formula & symmetry & case & theory & calculated Eg [eV] & measured \\
\hline
trigonal Ir₃Si₂ & P3̄m1 & -2% (0001) biaxial strain & HSE06 & 0.00 & - \\
HRhS2 & Pmn21 & +1.6% biaxial strain in the (010) plane & HSE06+D3 & 1.42 & - \\
orthorhombic ordered Mg₀.₅Zn₀.₅GeO₂ & Pmm2 & - & PBEsol+D3 & 0.00 & - \\
rhombohedral P & R3̄m & - & DD-r2SCANH & 4.56 & P (orthorhombic black phosphorus (A17), Cmce): band gap = 0.35 eV \\
tetragonal HfPd₂In & P4/mmm & uniaxially strained by -1.5% along [100] & PBEsol & 0.00 & unstrained HfPd2In (Heusler, Fm-3m): band gap = 0 eV (a metal, no gap) \\
CTe2 & P42/mnm & - & HSE06+D3 & 1.89 & - \\
monoclinic In₂Ti₂O₇ & C2/m & - & B1WC & 4.67 & - \\
hexagonal YRu₂Cd₃ & P6/mmm & external pressure of 10 GPa & HISS & 0.00 & - \\
triclinic Sb₄Ta₂O₁₁ & P1̄ & - & HSE06 & 3.77 & - \\
β-Lu₂Si₂O₇ & - & external pressure of 4.5 GPa & HSE06 & 6.61 & Lu2Si2O7 (C2/m) at ambient pressure: optical gap = 7.15 eV (10 K, exciton peak in synchrotron VUV luminescence excitation) \\
tetragonal Nb₇Ru & I4/mmm & - & HSE06 & 0.00 & - \\
rhombohedral PbMgSSe & R3m & external pressure of 4 GPa & HSE06 & 0.32 & - \\
CdI2-type SiS₂ & - & [0001]–[11̄00] shear strain: +2.25% & HSE06+D3 & 2.23 & - \\
BN & P-6m2 & +2% uniaxial strain along [1-100] & LDA & 4.08 & unstrained BN (P-6m2): optical gap = 6.04 eV (deep-UV cryogenic micro-photoluminescence of the exciton) \\
tetragonal RbPbCl₃ & I4/mcm & - & HISS & 3.46 & - \\
NaNbO3 & Pm-3m & - & v2-sregTM & 1.82 & optical gap = 3.29 eV (cubic, powder, polymerised gel synthesis, UV-visible absorption) \\
rhombohedral TaNb₃Mo₃Al & R3 & +1.5% (112̄0) biaxial strain & MS-PBEl & 0.00 & - \\
AsSbSeTe2 & C2 & at 2 GPa & HSE06 & 0.00 & - \\
triclinic C₃H₅NTe₂ & P1̄ & external pressure of 2 GPa & HSE06+D3 & 2.55 & - \\
tetragonal MgSnS₂ & P4/mmm & - & HSE06 & 0.00 & - \\
YSc2Pd3 & P4/mmm & - & LDA & 0.00 & - \\
Ba4Zn6TlGaSn8 & I-42m & - & HSE03 & 0.00 & - \\
tetragonal Cu₅Zn₄In & P4/mmm & uniaxially strained by -1.6% along [110] & PBEsol & 0.00 & - \\
orthorhombic AlMo₅ & Cmmm & - & HSE06 & 0.00 & - \\